DFT results

| crystal | symmetry | system | method | remark | mean atomic volume [A^3/atom] | expt. |
|---|---|---|---|---|---|---|
| CrFeCuIn | P4mm | at 4 GPa | SevenNet-l3i5 (machine-learned potential) | not the ground state | 14.1 | - |
| Cu1 Ge1 Li2 | F4̄3m | - | PBE+D3 | - | 12.7 | - |
| PbSb2O6 | P-31m | +2.4% biaxial strain in the (10-10) plane | r2SCAN | - | 15.2 | unstrained PbSb2O6 (P-31m): volume = 14.49 Å³/atom (diffraction) |
| Cr1 Mo1 O6 | Amm2 | - | optB88-vdW | - | 14.2 | - |
| titania (TiO₂) | P3₁21 | - | rigid-ion Morse (force field) | - | 19.2 | TiO2 (P42/mnm): volume = 10.40 Å³/atom (diffraction) |
| N3 Nb1 Ta5 | Cm | +2% (001) biaxial strain | MACE-MPA-0 (machine-learned potential) | - | 13.9 | - |
| Cs2AgYBr6 | Fm-3m | - | PBE | - | 35.7 | - |
| zinc telluride (ZnTe) | P6₃mc | - | Stillinger-Weber (force field) | - | 28.4 | ZnTe (F-43m): volume = 28.08 Å³/atom (diffraction) |